First-principles data

Task: estimate the r²SCAN result for the (100) surface of Ru2ZrSb [I4/mmm].
Answer: work function φ 3.91 eV

Task: estimate the r2SCAN+rVV10 result for cubic Cl3CsSn.
Answer: volume per atom 33.7 Å³ per atom
In experiments on Cl3CsSn (Pm-3m), the volume is 33.35 Å³/atom (diffraction).

Task: estimate the r2SCAN+rVV10 result for BiFS [R-3m].
Answer: magnetization M 0.00 μ_B/atom

Task: estimate the HSE (33% exact exchange) defect energies in mass action result for GaP, doped with 10^16.8 cm⁻³ Zn, grown at 850 °C with anion share 0.25 and 10^−2 bar of hydrogen, annealed at 500 °C.
Answer: log10 of the free hole concentration p in cm⁻³ 16.78, log10 concentration at the solubility limit (at./cm³) 18.93 and μ − μ_sat -0.905 eV